Measurements on Ag2GeS3 (Cmc21) find a volume of 22.06 Å³/atom (diffraction). Ag2GeS3 [Cmc21] was studied in DFT (PBE), where its average volume per atom equals 23.0 Å^3/atom.
In experiments on MgSiP2 (I-42d), a = 5.72, c = 10.11 Å. chalcopyrite magnesium silicon diphosphide [I-42d, no. 122] was studied in r2SCAN+D4, where its a equals 5.706 Å and its lattice parameter c equals 10.148 Å.
As measured, Ti4Ni2O (phase not stated) has a Young's modulus of 261.9 GPa (reaction phase in brazed joint, nanoindentation). Ti4Ni2O [Fd-3m] was studied in BLYP, where its polycrystalline shear modulus G equals 62.3 GPa, its isotropic Young's modulus equals 165 GPa, its Poisson's ratio of a randomly oriented polycrystal equals 0.324, its c11 equals 244 GPa, its c12 equals 113 GPa and its c13 equals 113 GPa.
Within r2SCAN+D4, spinel mercury chromium selenide is found to have a formation energy of -0.72 eV/atom.
Measurements on CsBr (Pm-3m) find a zone-centre TO phonon of 74 cm⁻¹ (CsCl structure, 300 K, inelastic neutron scattering). Within r2SCAN+rVV10, CsCl-type CsBr [Pm-3m] is found to have a zone-centre transverse optical phonon frequency of 78.4 cm⁻¹.
half-Heusler zirconium nickel stannide (structure from r2SCAN relaxation) was studied in RPA, where its cohesive energy per atom equals 5.28 eV/atom.
In the lab, YbS (Fm-3m) shows a volume of 22.87 Å³/atom (diffraction). Within PBE+D3, NaCl-type ytterbium(II) sulfide is found to have an average volume per atom of 20.7 Å^3/atom.
In experiments on Ba2GdInTe5 (Cmc21), the volume is 35.32 Å³/atom (153 K, diffraction). Within B3LYP, Ba2GdInTe5 [Cmc2_1, no. 36] is found to have an average volume per atom of 39.8 Å^3/atom.